DFT results

Q: What does r²SCAN give for La2Ag3AuSi4 (C222) (at 1.5 GPa)?
A: The length of lattice vector a is 6.092 Å, the b-axis length is 10.51 Å, the c is 6.067 Å, the density ρ is 7.790 g/cm³, the mean distance to the closest neighbouring atom is 2.620 Å and the shortest Au–neighbor distance in the first coordination shell is 2.584 Å.

Q: What does r²SCAN give for MgZnO2 (R3m, #160) (at 5 GPa)?
A: The length of lattice vector a is 3.194 Å, the c is 15.54 Å, the density ρ is 4.417 g/cm³, the mean distance to the closest neighbouring atom is 1.945 Å, the shortest O–neighbor distance in the first coordination shell is 1.940 Å and the longest O–X distance (X = first-shell neighbor) is 1.964 Å.

Q: What does r²SCAN+rVV10 give for MoO2I2 (C2/c, #15) (at 6 GPa)?
A: The length of lattice vector a is 16.16 Å, the b-axis length is 3.816 Å, the c is 7.337 Å, the density ρ is 5.754 g/cm³, the mean distance to the closest neighbouring atom is 2.134 Å and the shortest O–neighbor distance in the first coordination shell is 1.736 Å.

Task: estimate the r²SCAN result for Ga8P7As (P3m1, #156).
Answer: length of lattice vector a 3.861 Å, c 25.47 Å, density ρ 4.290 g/cm³ and mean distance to the closest neighbouring atom 2.367 Å

Task: estimate the r²SCAN result for Lu2O3 (P-3m1) (at 8 GPa).
Answer: length of lattice vector a 3.530 Å, c 5.615 Å, density ρ 10.91 g/cm³, mean distance to the closest neighbouring atom 2.192 Å and average Lu-site bond length (7 nearest neighbors) 2.287 Å
Experimentally, Lu2O3 (Ia-3) at ambient pressure has a density of 9.4 g/cm³ (powder).

Task: estimate the r²SCAN result for chalcopyrite-type ZnSnP2 (at 3 GPa).
Answer: length of lattice vector a 5.577 Å, c 11.19 Å, density ρ 4.697 g/cm³, mean distance to the closest neighbouring atom 2.383 Å, shortest P–neighbor distance in the first coordination shell 2.346 Å and longest P–X distance (X = first-shell neighbor) 2.493 Å
As measured, ZnSnP2 (I-42d) at ambient pressure has a = 5.658, c = 11.29 Å (powder XRD). As measured, ZnSnP2 (chalcopyrite, I-42d) at ambient pressure has a density of 4.52 g/cm³ (298 K, X-ray).

Task: estimate the rVV10 result for PtCl3I (C2/m, #12) ((001)-plane biaxial strain: -2.4%).
Answer: length of lattice vector a 10.87 Å, b-axis length 7.467 Å, c 7.980 Å, density ρ 5.701 g/cm³, mean distance to the closest neighbouring atom 2.449 Å and shortest Cl–neighbor distance in the first coordination shell 2.375 Å

Q: What does HSE06 give for RhBiSe (P213, #198) (at 10 GPa)?
A: The length of lattice vector a is 6.148 Å, the density ρ is 11.17 g/cm³, the mean distance to the closest neighbouring atom is 2.525 Å and the average Bi-site bond length (4 nearest neighbors) is 2.640 Å.
In experiments on RhBiSe (P213) at ambient pressure, a = 6.283 Å. In experiments on RhBiSe (pyrite type, P213) at ambient pressure, the density is 10.47 g/cm³ (298 K, ordered, X-ray density).

Task: estimate the r²SCAN result for TiNi2Al3 (P4/mmm, #123).
Answer: length of lattice vector a 2.854 Å, c 9.686 Å, density ρ 5.184 g/cm³ and mean distance to the closest neighbouring atom 2.534 Å

Q: What does HSE06 give for CoSb2-type IrN2 (+2.4% [010] uniaxial strain)?
A: The length of lattice vector a is 4.787 Å, the b-axis length is 4.988 Å, the c is 4.827 Å, the density ρ is 13.33 g/cm³, the mean distance to the closest neighbouring atom is 1.624 Å and the shortest Ir–neighbor distance in the first coordination shell is 2.030 Å.

Q: What does r²SCAN give for epsilon-TaN (P-62m, #189)?
A: The length of lattice vector a is 5.201 Å, the c is 2.909 Å, the density ρ is 14.25 g/cm³ and the mean distance to the closest neighbouring atom is 2.082 Å.
Experiment gives TaN (P-62m) a = 5.191, c = 2.906 Å (ε, hexagonal) and a density of 14.1 g/cm³ (hexagonal, directly measured, not X-ray density).

Task: estimate the r²SCAN result for Ag2InBS4 (I-4, #82) ((001)-plane biaxial strain: +3%).
Answer: length of lattice vector a 5.829 Å, c 9.660 Å, density ρ 4.751 g/cm³, mean distance to the closest neighbouring atom 2.180 Å, shortest S–neighbor distance in the first coordination shell 1.946 Å and longest S–X distance (X = first-shell neighbor) 1.946 Å

Q: What does r²SCAN give for Sn3Ge4C (P3m1, #156) (+2% [0001] uniaxial strain)?
A: The length of lattice vector a is 4.036 Å, the c is 13.80 Å, the density ρ is 5.619 g/cm³, the mean distance to the closest neighbouring atom is 2.396 Å, the shortest C–neighbor distance in the first coordination shell is 2.027 Å and the longest C–X distance (X = first-shell neighbor) is 2.027 Å.

Task: estimate the PBEsol result for Sn5S2Te3 (Cm, #8).
Answer: length of lattice vector a 7.452 Å, b-axis length 4.301 Å, c 17.55 Å, density ρ 6.205 g/cm³, mean distance to the closest neighbouring atom 2.954 Å and β (conventional cell) 98.10 degrees

Task: estimate the r²SCAN result for WAu5 (P2/m, #10) (remark: doubtful: the cells may be in different spin or electronic states, so their differences needn't come from the stated change).
Answer: length of lattice vector a 4.323 Å, b-axis length 3.989 Å, c 6.366 Å, density ρ 18.79 g/cm³ and mean distance to the closest neighbouring atom 2.787 Å

Q: What does HSE06 give for Al3B2P3As2 (R3m, #160) ((0001)-plane biaxial strain: -1.5%)?
A: The length of lattice vector a is 3.604 Å, the c is 46.12 Å, the density ρ is 3.317 g/cm³, the mean distance to the closest neighbouring atom is 2.170 Å, the shortest As–neighbor distance in the first coordination shell is 2.074 Å and the longest As–X distance (X = first-shell neighbor) is 2.467 Å.